At the MACE-MPA-0 (machine-learned potential) level, Al<sub>4</sub>NiLaGe<sub>2</sub> (R-3m) shows a bulk modulus B of 77 GPa. At the DFT-PBEsol level, chalcopyrite GaAgSe<sub>2</sub> shows a cell volume per atom of 24.3 Å³/atom. In experiments on GaAgSe2 (I-42d), the volume is 24.42 Å³/atom (diffraction). According to PET-OMAD-S (machine-learned potential), PbMgCs<sub>2</sub>S<sub>4</sub> (I-42m) has a cell volume per atom of 29.4 Å³/atom. According to DFT-r2SCAN, AlB<sub>2</sub> (P6/mmm) has a mean density of states in a window of roughly ±0.4 eV centred on E<sub>F</sub> of 0.117 states/eV per atom, a directionally averaged bare plasma frequency of 9.175 eV, an ab-plane unscreened plasma frequency of 8.452 eV, a ħω_p,c of 10.47 eV, a ⟨ρλ⟩ (orientational average) of 9.198 10⁻¹⁶ Ω m² and a bulk resistivity × MFP, basal plane of 11.13 10⁻¹⁶ Ω m². At the r2SCAN+D3(BJ) level, alpha-NaAlO2 (R-3m) shows a cell volume per atom of 9.2 Å³/atom. At the HSE06+D3(BJ) level, V3S2Se4 (P-3m1) (remark: doubtful: it includes the strain energy of another functional's geometry) shows a ΔH<sub>f</sub> of -0.92 eV/atom. According to PET-OMAD-S (machine-learned potential), In6ZnGeN8 (P-42m) has an isotropic shear modulus μ (Hill approximation) of 56.79 GPa, an isotropic Young's modulus in the Voigt–Reuss–Hill (VRH) scheme of 149.8 GPa, an elastic stiffness constant C<sub>11</sub> of 183.6 GPa, an elastic stiffness constant C<sub>12</sub> of 114.8 GPa, an elastic stiffness constant C<sub>13</sub> of 115.1 GPa and an elastic stiffness constant C<sub>33</sub> of 179.9 GPa. At the B3LYP level, BaPtO3 (Cmcm, orthorhombic) (constrained to the SrPtO3 lattice) shows a calculated VBM–CBM gap of 2.75 eV. According to non-SCC DFTB (tight binding), SiO2 (Cc) has a cell volume per atom of 14.3 Å³/atom. Experimentally, it has a volume of 14.74 Å³/atom (diffraction). According to BLYP, Li2CaOS (P4/mmm) has a ΔH<sub>f</sub> of -2.07 eV/atom. At the DFT-PBEsol level, ZrLa<sub>2</sub>CaO<sub>6</sub> (R3) (on the lattice of SrLa2ZrO6) shows a calculated VBM–CBM gap of 4.23 eV. At the DFT-r2SCAN level, CdNbPd2 (P4/mmm) shows a density of 10.53 g/cc, a mean nearest-neighbour (NN) spacing of 2.832 Å, an a of 2.878 Å, a c-axis length of 7.961 Å and an average of the 12 shortest interatomic distances from the Pd site of 2.857 Å. According to DFT (LDA), TiPb<sub>2</sub>S<sub>3</sub>Se<sub>3</sub> (P3m1) (on the lattice of Sn2TiS3Se3) has a calculated VBM–CBM gap of 0.00 eV. At the DFT-HSE06 level, Na2InGaTe4 (I-4) shows a calculated smallest direct gap of 2.199 eV. According to vdW-DF3-opt1, HgPtW (P4/nmm) has a cell volume per atom of 17.4 Å³/atom. At the DFT-PBEsol level, Heusler NbCo2Al (Fm-3m) (+0.8% biaxial strain in the (001) plane) shows a cell volume per atom of 12.9 Å³/atom.